DFT (PBE) gives hexagonal Pb2Mo [P6_422] (uniaxial strain ε = -2.25% along [1-100]) a calculated energy band gap of 0.00 eV.
HSE06@PBE gives orthorhombic ZnBa2Sb2 [Ibam] (using the Ba2ZnBi2 cell parameters) a calculated energy band gap of 0.80 eV.
hybrid DFT (HSE06) gives monoclinic Y3Sc4N7 [C2/m] a calculated energy band gap of 1.00 eV.
RPBE+SOC gives Co2GeSi [P21] (-1.5% uniaxial strain along [001]) a calculated energy band gap of 0.00 eV.
GW (G0W0 from LDA) gives rock salt calcium sulfide [Fm-3m] a calculated energy band gap of 4.21 eV. In the lab, it shows a band gap of 4.43 eV (NaCl type, single crystal, 2 K, indirect, X conduction band to Γ valence band).
GW (G0W0 from PBE) predicts that tetragonal magnesium metastannate [P4mm] has a calculated energy band gap of 2.47 eV. When MgSnO3 (phase not stated) is measured, the optical gap is 3.38 eV (film, direct allowed, spray-deposited from 1:1 Mg:Sn solution, annealed at 500 C, Tauc plot).
HSE06@PBE gives orthorhombic InTlSeTe [Ima2] (under biaxial strain of -1% in the (010) plane) a calculated energy band gap of 0.68 eV.
GFN1-xTB (tight binding) predicts that rhombohedral ordered Ge0.9Si0.1 [R3m] (uniaxial strain ε = -2% along [11-20]) has a calculated energy band gap of 0.00 eV.
DFT (r2SCAN) predicts that CdCrS2 [R3m] has a calculated energy band gap of 0.00 eV.
DFT (PBE) predicts that NaFeO2 [C2/m] (-0.75% biaxial strain in the (001) plane) has a calculated energy band gap of 0.00 eV.
DFT (PBE) gives rhombohedral Al2Cu5Ag [R-3m] a calculated energy band gap of 0.00 eV.
GW (G0W0 from PBEsol) predicts that alpha-sodium aluminate (under biaxial strain of -1.2% in the (0001) plane) has a calculated energy band gap of 7.53 eV.
PBE+D3 gives zinc-blende CdS [F-43m] a calculated energy band gap of 1.11 eV. In experiments on it, the band gap is 2.42 eV (sphalerite, 298 K).
PBEsol0 gives cubic CaTe2 [Pa-3] a calculated energy band gap of 3.24 eV.
DFT (PBEsol) gives tetragonal ZrBi2PbO6 [I-42m] a calculated energy band gap of 0.15 eV.
rev-vdW-DF2 predicts that α-tin monoxide (initial space group Cmce) has a calculated energy band gap of 0.22 eV. As measured, it has a band gap of 0.7 eV (indirect, optical absorption).
hybrid DFT (HSE06) predicts that monoclinic nickel phosphorus trisulfide [C2/m] (under biaxial strain of -1% in the (001) plane) has a calculated energy band gap of 2.60 eV. Experimentally, unstrained NiPS3 (monoclinic, C2/m) has a band gap of 1.6 eV (approximate).
WC predicts that PdCo3 [R-3m] (-2.25% biaxial strain in the (0001) plane, other dimensions held) has a calculated energy band gap of 0.00 eV.
PBE+D3(BJ) predicts that tetragonal silver aluminate [I4mm] (at a pressure of 8 GPa) has a calculated energy band gap of 0.00 eV. In the lab, AgAlO2 (orthorhombic β, Pna21) at ambient pressure shows a band gap of 2.95 eV.
DFT (PBEsol) gives monoclinic PtVTe4 [P2/m] (at a pressure of 2 GPa) a calculated energy band gap of 0.00 eV.
PBE0@PBE gives Tl2Al2SO3 [R-3m] (on the lattice of Cs2Al2SO3) a calculated energy band gap of 3.14 eV.
r2SCAN+rVV10 predicts that rhombohedral PZT 50/50 [R3m] has a calculated energy band gap of 2.95 eV.
GW (G0W0 from PBE) gives trigonal tin dioxide [P-3m1] a calculated energy band gap of 3.15 eV. As measured, SnO2 (P42/mnm) has a band gap of 3.5 eV (approximate).
WC predicts that MnTe [P63/mmc] (+1% biaxial strain in the (11-20) plane) has a calculated energy band gap of 0.00 eV. In the lab, MnTe (P63/mmc) shows a band gap of 1.3 eV (roughly, an indirect gap, at liquid-helium temperature, on a bulk sample).